Computed values

Within r2SCAN, CrCoSr2O8 in P-1 is found to have a ΔH_f of -2.01 eV/atom. Within r2SCAN+U, V3Sr3Ba2O13 in P-3 is found to have a ΔH_f of -2.99 eV/atom. Pd16Ta5Ti7 in P4mm was studied in r2SCAN, where its ΔH_f equals -0.53 eV/atom. Within r2SCAN, Re2AuPdN4 in P-3m1 is found to have a ΔH_f of -0.11 eV/atom. Al7ZnCo8 in Pm-3m was studied in r2SCAN, where its ΔH_f equals -0.46 eV/atom. Within HSE06, monoclinic Ga2S3 is found to have a ΔH_f of -0.79 eV/atom. Measurements on it find a formation enthalpy of -516 kJ/mol (298 K, thermochemical tables). Within r2SCAN+rVV10, BiAu2La5 in I4/mcm is found to have a ΔH_f of -0.76 eV/atom. Within r2SCAN, TiZr3Ba4O12 in I4mm is found to have a ΔH_f of -3.54 eV/atom. Within r2SCAN+rVV10, Mo6HfS14I4Br2Cl6 in C2/m is found to have a ΔH_f of -0.91 eV/atom. Cr2Mg3F12 in P21212 was studied in r2SCAN, where its ΔH_f equals -3.45 eV/atom. NaSiAsTe in Pca21 was studied in r2SCAN, where its ΔH_f equals -0.49 eV/atom. ZnSiS3 in P-1 was studied in HSE06, where its ΔH_f equals -0.78 eV/atom. Co3Th in Cmcm was studied in r2SCAN, where its ΔH_f equals -0.04 eV/atom. Within r2SCAN, Zn3Ni2U in Imm2 is found to have a ΔH_f of -0.17 eV/atom. Within r2SCAN, W2Pt2C in P63/mmc is found to have a ΔH_f of -0.19 eV/atom. TlHg2Ca4KC16 in P-3m1 was studied in r2SCAN+rVV10, where its ΔH_f equals -0.15 eV/atom. Zn2CaAs2 in P-3m1 was studied in r2SCAN+rVV10, where its ΔH_f equals -0.80 eV/atom. Mo12TiZr5O47Se in P1 was studied in r2SCAN+rVV10, where its ΔH_f equals -2.46 eV/atom. Within r2SCAN+rVV10, Ga2YLi3O6 in P-31m is found to have a ΔH_f of -2.30 eV/atom. Al5Mo2TiSi in C2 was studied in r2SCAN, where its ΔH_f equals -0.28 eV/atom. HfRbON in Pbca was studied in r2SCAN+rVV10, where its ΔH_f equals -2.06 eV/atom. Ge2WN4 in P63/mmc was studied in r2SCAN, where its ΔH_f equals -0.34 eV/atom. Within HSE06+D3, CaC2 in P63/mmc is found to have a ΔH_f of 0.07 eV/atom. Experimentally, CaC2 (α) has a formation enthalpy of -62.8 kJ/mol (298 K). TaCsN2 in I-42d was studied in r2SCAN, where its ΔH_f equals -1.13 eV/atom.